| Compound | Symmetry | System | Method | Remark | Result | measured |
|---|---|---|---|---|---|---|
| BCo | Pnma | - | DFT-PBEsol | doubtful | electronic DOS in a window of about ±0.2 eV centered on the Fermi energy 0.180 states/eV per atom | - |
| NiPtSi2 | Pmn21 | - | RPBE | - | electronic DOS in a window of about ±0.2 eV centered on the Fermi energy 0.266 states/eV per atom | - |
| rutile O2Sn | - | neutral O_i, supercell size: 24 atoms, chemical potential limit: Sn-rich | DFT-PBEsol | - | energy of formation 4.90 eV | - |
| Cl6CsKTe | F-43m | neutral v_Cl, 36 atoms per supercell | DFT-PBE | doubtful | total magnetization of the cell 1 μB | - |
| 2H-ScCuO2 | P63/mmc | neutral Cu vacancy, 32-atom cell | DFT-PBE | - | average outward displacement of the defect's nearest neighbors 0.102 Å; max. displacement of host atoms 0.102 Å | - |
| L12 Ir3V(111) | - | 4.4 Å thick film | rev-vdW-DF2 | doubtful: it includes the strain energy of another functional's geometry | surface energy σ 2.80 J/m² | - |
| HfO2 | Pca21 | neutral O vacancy (4-fold site), 24-atom cell, Hf-rich | SCAN | doubtful: it includes the strain energy of another functional's geometry | energy of formation 0.96 eV | - |
| zinc-blende CdO | - | - | SCAN | - | mean atomic volume 16.4 Å³ per atom | CdO (Fm-3m): volume 12.94 Å³/atom (diffraction) |
| AlN | Fm-3m | - | DFT-PBE | - | maximum zone-centre phonon frequency ω_max of the modelled cell 701.1 1/cm | - |
| zinc-blende CdSe | F-43m | (110) surface, 4.3 Å film | SevenNet-l3i5 (machine-learned potential) | - | surface energy σ 0.22 J/m² | - |
| IrTaTe4 | - | sheet | DFT-r2SCAN | - | lattice parameter a 3.802 Å; length of lattice vector b 12.60 Å; height difference Δz between the highest and lowest atoms 3.989 Å | - |
| CsEuSi4 | Pmmm | Sn_Si (8-fold site), 1 out of 16 | DFT-r2SCAN | doubtful: it includes the strain energy of another functional's geometry | substitution energy E_sub -0.23 eV | - |
| MoNbS8W2 | P-6m2 | - | DFT-r2SCAN | - | electronic DOS in a window of about ±0.4 eV centered on the Fermi energy 0.181 states/eV per atom | - |
| AsGaInSb(11-20) | R3m | 6.6 Å thick film | DFT-PBE | - | ionization energy 4.78 eV | - |
| HfO4W | - | (010) film, ~10 Å thick ({110} of the parent tetragonal lattice) | DFT-PBE | - | vacuum work function 3.36 eV | - |
| MoSSe | P3m1 | sheet, 5L | PET-OMat-S+D3(BJ) (machine-learned potential) | - | cleavage energy Ecl 0.55 J/m² | - |